Calculated properties

Q: What does PET-OMat-S (machine-learned potential) give for Ti2PdNiSi4 (space group Pm)?
A: The lowest optical phonon at the zone centre (negative if imaginary) is 88.11 cm⁻¹.

Task: estimate the DFT (PBE) result for cubic PbTiO$_{3}$ (space group Pm-3m) (Pmmm initial structure).
Answer: volume 13 Å³/atom
Measurements on PbTiO3 (P4mm) find a volume of 12.67 Å³/atom (158 K, diffraction).

Q: What does PET-MAD-S 1.6 (machine-learned potential) give for monoclinic ordered Ge$_{0.25}$Si$_{0.75}$ (space group C2)?
A: The formation energy is 0.2 eV/atom.

Task: estimate the DFT-LDA result for Ba3In2O6 (space group I4/mmm).
Answer: calculated band gap 0.9 eV
In the lab, Ba3In2O6 (I4/mmm) shows a band gap of 2.8 eV (tetragonal, powder).

Task: estimate the DFT (PBE) result for TiO$_{2}$-B.
Answer: formation energy -3.1 eV/atom
As measured, TiO2 (rutile, P42/mnm) has a formation enthalpy of -944 kJ/mol, or -3.261 eV/atom (298 K).

Q: What does DFT (PBE) give for trigonal In$_{3}$B$_{3}$Sb$_{5}$As (space group P3m1)?
A: The formation energy is 0.3 eV/atom.

Task: estimate the TPSS result for tetragonal ordered Ta$_{1.5}$Nb$_{0.5}$O$_{5}$ (space group P4mm).
Answer: calculated band gap 1.4 eV

Q: What does PET-MAD-S 1.6 (machine-learned potential) give for tetragonal ZnGeAl (space group P4mm)?
A: The formation energy is 0.2 eV/atom.

Task: estimate the SCAN result for orthorhombic Sn$_{2}$SbVO$_{6}$ (space group Pmm2) (in the Pb$_{2}$SbVO$_{6}$ lattice).
Answer: density of states within about 0.2 eV of the Fermi level 0.157 states/eV per atom, spin polarisation near the Fermi level 66.96 % and largest spin moment on one atom 1.202 μB

Task: estimate the r2SCAN meta-GGA result for a 2D sheet of PbSnCl$_{4}$ (uniaxial strain of +2% parallel to the shortest primitive vector).
Answer: calculated band gap 2.7 eV

Task: estimate the HSE06 hybrid DFT result for cubic perovskite BaTiO$_{3}$.
Answer: calculated band gap 3.0 eV
Measurements on it find a band gap of 3.41 eV (thermal gap from high-temperature equilibrium conductivity (above 600 C), conductivity minimum vs PO2).

Task: estimate the SevenNet-0 (machine-learned potential) result for tetragonal PbBi (space group P4/mmm).
Answer: volume 32 Å³/atom

Task: estimate the r2SCAN meta-GGA result for trigonal Co$_{3}$Ag$_{2}$Cu (space group P3m1).
Answer: density of states within about 0.4 eV of the Fermi level 0.626 states/eV per atom, spin polarisation near the Fermi level -56.20 % and largest spin moment on one atom 2.053 μB

Task: estimate the rev-vdW-DF2 result for rhombohedral ZnSiO$_{3}$ (space group R3m).
Answer: formation energy -1.8 eV/atom
Experimentally, ZnSiO3 (phase not stated) has a formation enthalpy of -2.555 eV/atom (298 K).

Q: What does PET-OMat-S+D3(BJ) (machine-learned potential) give for BiSbSe2Te (space group R3m) (+0.75% biaxial strain in the (0001) plane)?
A: The energy relative to the unstrained cell is 0.637 meV/atom and the mean in-plane stress, positive in tension is 0.436 GPa.

Task: estimate the DFT (PBEsol) result for orthorhombic TiTaSi$_{2}$ (space group Pmm2).
Answer: lattice constant a 3.509 Å, lattice constant b 3.774 Å, lattice constant c 4.489 Å, density 7.959 g/cm³ and mean distance to the nearest neighbour 2.585 Å

Task: estimate the r²SCAN+D3(BJ) result for hexagonal ordered InTe$_{0.5}$Se$_{0.5}$ (space group P6$_{3}$mc).
Answer: electron effective mass 0.10 m_e

Task: estimate the PBE+D3(BJ) result for 1T-HfS$_{2}$ ((0001) biaxial strain, ε = -1%).
Answer: static dielectric constant 31
Experiment gives unstrained HfS2 (P-3m1) a static permittivity of 23.1 (in the basal plane, infrared reflectivity).

Q: What does DFT (PBEsol) give for orthorhombic TiTaC (space group Imma) ((001) biaxial strain, ε = +1.5%)?
A: The longest distance from Ti to its first shell of neighbours is 2.137 Å and the strain normal to the (001) plane is -2.858 %.

Task: estimate the PBEsol+U result for tetragonal LuBiAl$_{2}$O$_{6}$ (space group P4/mmm).
Answer: volume 10 Å³/atom

Q: What does DFT (PBE) give for cubic Fe$_{7}$Ni (space group Im-3m) (uniaxially strained by +1.5% along [110])?
A: The volume is 12 Å³/atom.

Q: What does DFT (PBE) give for a sheet of HfZrSe4 (+1.2% uniaxial strain in its plane, at right angles to a shortest lattice vector) (remark: doubtful)?
A: The electron effective mass is 0.31 m_e.

Task: estimate the HSE06@PBE result for tetragonal BaCdPF (space group P4/nmm) ((001)-plane biaxial strain: +4.5%, cell clamped out of plane).
Answer: calculated band gap 1.6 eV

Task: estimate the r2SCAN meta-GGA result for GdNbO4 (space group I41/amd).
Answer: largest spin moment on one atom 6.752 μB

Q: What does PBEsol+U give for monoclinic ScCu$_{2}$GaO$_{4}$ (space group C2/m)?
A: The electron effective mass is 0.46 m_e.

Q: What does r2SCAN meta-GGA give for cubic perovskite RbCdF$_{3}$?
A: The lattice constant a is 4.415 Å, the density is 4.917 g/cm³ and the mean distance to the nearest neighbour is 2.391 Å.
Experiment gives RbCdF3 (Pm-3m) a = 4.398 Å (cubic perovskite, x-ray diffraction) and a density of 4.971 g/cm³ (perovskite (cubic), 298 K, X-ray).

Task: estimate the optB88-vdW result for cotunnite-type BaH$_{2}$ (+2.4% uniaxial deformation along [100], cell otherwise fixed).
Answer: calculated band gap 3.1 eV

Task: estimate the PET-OMat-S (machine-learned potential) result for monoclinic Pb$_{7}$SeTe$_{6}$ (space group C2/m).
Answer: bulk modulus 37 GPa

Task: estimate the rVV10 result for cubic AuCu$_{2}$Ti (space group F-43m).
Answer: volume 15 Å³/atom

Q: What does DFT-LDA give for monoclinic ZrTaNbN$_{3}$ (space group C2/c) (uniaxially strained by +1% along [001])?
A: The density of states within about 0.4 eV of the Fermi level is 0.336 states/eV per atom, the energy relative to the unstrained cell is 1.234 meV/atom and the uniaxial stress, positive in tension is 3.457 GPa.

Task: estimate the GW (G0W0@PBE) result for cubic ordered Ga$_{0.25}$Al$_{0.75}$N (space group P-43m).
Answer: calculated smallest direct gap 4.759 eV
In experiments on Ga0.25Al0.75N (alloy, wurtzite, P63mc), the band gap is 5.25 eV (film, 300 K, deep-UV photoluminescence).

Q: What does DFT (PBE) give for δ′-NbN (space group P63/mmc) (-3% biaxial strain in the (11-20) plane, other dimensions held)?
A: The mean distance to the nearest neighbour is 2.155 Å, the shortest distance from Nb to its first shell of neighbours is 2.155 Å and the longest distance from Nb to its first shell of neighbours is 2.173 Å.